Calculated properties

According to r²SCAN+rVV10, Pb2CuTeO6 (I4/m) (+2% biaxial strain in the (001) plane, other dimensions held) has a computed band gap of 0.92 eV. At the GGA-PBE level, GeSi3 (R3m) (-1.5% biaxial strain in the (0001) plane) shows a computed band gap of 0.42 eV. At the WC level, Li2CuO2 (C2/c) (-0.5% uniaxial strain along [100]) shows a computed band gap of 0.00 eV. According to HSE06@PBE, BiHf₂LiO₆ (C2/m, monoclinic) (-1.6% (001) biaxial strain) has a computed band gap of 4.20 eV. According to HSE, LaGaO3 (Imma) (+0.75% uniaxial strain along [001]) has a computed band gap of 4.84 eV. Measurements on unstrained LaGaO3 (orthorhombic perovskite, Pnma) find a band gap of 4.4 eV. According to r²SCAN, F₂Ga₂MgN₂ (F4̄3m, cubic) has a computed band gap of 0.63 eV. According to DFT-LDA, C₅GeSi₄Sn₂ (Pm, monoclinic) (under uniaxial strain of +0.5% in the [100] direction) has a computed band gap of 0.00 eV. At the B3LYP level, La₃O₆Sc (R3, rhombohedral) (+1.6% (0001) biaxial strain) shows a computed band gap of 5.45 eV. At the rev-vdW-DF2 level, Nb₃S₈Sn (P4̄m2, tetragonal) shows a computed band gap of 0.00 eV. At the GGA-PBEsol level, Hf3N2O3 (Cmcm) (remark: doubtful) shows a computed band gap of 3.26 eV. At the PBEsol0 level, ordered Sn₀.₅Ge₀.₅S (Pmn2₁, orthorhombic) (+5.4% shear, axes [001] and [100]) (remark: doubtful: the k-points may have missed a band edge, or a crossing of bands) shows a computed band gap of 1.81 eV. According to HSE06@PBE, monoclinic zirconium(IV) oxide (P2₁/c, monoclinic) (+1.6% (100) biaxial strain) has a computed band gap of 5.57 eV. When unstrained ZrO2 (P21/c) is measured, the band gap is 5.3 eV. At the DFT-LDA level, Hf₂NbO₈Ti (Pmmm, orthorhombic) shows a computed band gap of 0.00 eV. At the HSE level, scandium orthoniobate (ScNbO₄) (P4̄m2, tetragonal) (at a pressure of 16 GPa) shows a computed band gap of 3.30 eV. Experimentally, ScNbO4 (monoclinic wolframite-type, P2/c) at ambient pressure has a band gap of 4.8 eV (powder, UV-vis diffuse reflectance). At the GGA-PBEsol level, ordered Si₀.₇₅Ge₀.₂₅O₂ (Pmmm, orthorhombic) shows a computed band gap of 3.89 eV. According to DFT-LDA, AsBrTa₄ (P4mm, tetragonal) has a computed band gap of 0.00 eV. According to HSE06@PBE, ordered Cs₂Na₀.₅Li₀.₅SbCl₆ (I4/mmm, tetragonal) (under uniaxial strain of -1% in the [001] direction) has a computed band gap of 1.73 eV. At the GGA-PBE level, NiPtRu₂ (P4mm, tetragonal) (-1.2% (001) biaxial strain) shows a computed band gap of 0.00 eV. At the r²SCAN level, Na2PdC2 (P-3m1) (at 10 GPa) shows a computed band gap of 0.68 eV. Measurements on Na2PdC2 (P-3m1) at ambient pressure find a smallest direct gap of 2.09 eV (powder, diffuse reflectance). According to GW (G₀W₀@PBEsol), GeO₄Ti (Cmmm, orthorhombic) (-1% (100) biaxial strain) has a computed band gap of 2.90 eV. According to revPBE, AlIn₂P₂Sb (I4̄m2, tetragonal) has a computed band gap of 0.34 eV. At the WC level, ordered Al₀.₂₅Ga₀.₇₅P (P4̄3m, cubic) shows a computed band gap of 1.55 eV. At the HSEsol level, TaVO5 (P2/m) (+3% biaxial strain in the (001) plane, other dimensions held) shows a computed band gap of 1.83 eV. At the r²SCAN level, Al₂C₃Ti₅ MAX phase (-1.5% (0001) biaxial strain) shows a computed band gap of 0.00 eV. At the HSE06@PBE level, ordered Ga₀.₅Al₁.₅O₃ (Pm, monoclinic) shows a computed band gap of 4.84 eV. Measurements on Ga0.5Al1.5O3 (alloy, R-3c) find a band gap of 7.88 eV (film, XPS energy-loss onset). According to WC, CoCuFe₂ (I4/mmm, tetragonal) has a computed band gap of 0.00 eV. According to optB88-vdW, Bi₂PdPtY₂ (R3m, rhombohedral) has a computed band gap of 0.00 eV. According to HSE06@PBE, beta-gallium monosulfide (P6₃/mmc, hexagonal) has a computed band gap of 2.25 eV. In experiments on it, the band gap is 2.59 eV (beta polytype, hexagonal, 77 K). At the GGA-PBEsol level, C₅Ti₈ (R3̄m, rhombohedral) (+0.5% (112̄0) biaxial strain) shows a computed band gap of 0.00 eV. According to r²SCAN, ditantalum pentoxide (Ta₂O₅) (Cm, monoclinic) has a computed band gap of 3.54 eV. Experiment gives Ta2O5 (phase not stated) a band gap of 3.9 eV. At the GGA-PBE level, HfTi4N5 (Immm) (at 2 GPa) shows a computed band gap of 0.00 eV. According to HSE03, an atomically thin sheet of ordered In₀.₅Ga₀.₅Se has a computed band gap of 2.05 eV.